crystal, symmetry, functional, cell volume per atom [Å³/atom], expt.
Y-Mg-Ir compound Y2MgIr2, "Immm, no. 71", DFT (r2SCAN), 20.9, -
Cu-Pb compound Cu26Pb, "Fm-3m, no. 225", DFT (r2SCAN), 12.0, -
γ-Ni, -, r²SCAN+rVV10, 10.4, "volume = 10.94 Å³/atom (293 K, diffraction)"
CuAl2-type Mo2B, -, r²SCAN+rVV10, 12.1, volume = 12.15 Å³/atom (diffraction)
ScAu2In, Fm-3m, DFT (PBEsol), 18.7, volume = 18.73 Å³/atom (diffraction)
titanium silicide TiSi31, "I-43m, no. 217", DFT (r2SCAN), 20.5, -
Zn16OS15, "I-43m, no. 217", DFT (r2SCAN), 19.0, -
La-Rh-Sn compound LaRhSn2, "Cmcm, no. 63", r²SCAN+rVV10, 24.6, -
Ba2CuO2Cl, "R-3m, no. 166", r²SCAN+rVV10, 24.6, volume = 24.99 Å³/atom (diffraction)
CeMg2Ge2, P4/mmm, DFT (r2SCAN), 21.8, -
LaGeBr, "P-3m1, no. 164", r²SCAN+rVV10, 29.2, -
AlB2-type TaB2, "P6/mmm, no. 191", r²SCAN+rVV10, 9.1, volume = 8.90 Å³/atom (diffraction)
iron silicide FeSi31, "I-43m, no. 217", DFT (r2SCAN), 20.2, -
Ga15SbN16, "P3m1, no. 156", r²SCANh, 11.7, -
hexagonal ReB2, -, r²SCAN+rVV10, 9.0, volume = 9.08 Å³/atom (diffraction)
SrAlGeH, "P3m1, no. 156", r²SCAN+rVV10, 19.2, -
YSiI, "P-3m1, no. 164", r²SCAN+rVV10, 27.4, -
diamond cubic Si, Fd-3m, DFT (r2SCAN), 20.2, "volume = 20.02 Å³/atom (298 K, diffraction)"
Ga27As26N, F-43m, DFT (r2SCAN), 22.2, -
calcium iridium silicide CaIr2Si2, "I4/mmm, no. 139", r²SCAN+rVV10, 16.5, -
Ga27SiAs26, "F-43m, no. 216", DFT (r2SCAN), 22.7, -
scandium gold silicide ScAuSi, "P-6m2, no. 187", DFT (r2SCAN), 17.7, volume = 17.42 Å³/atom (diffraction)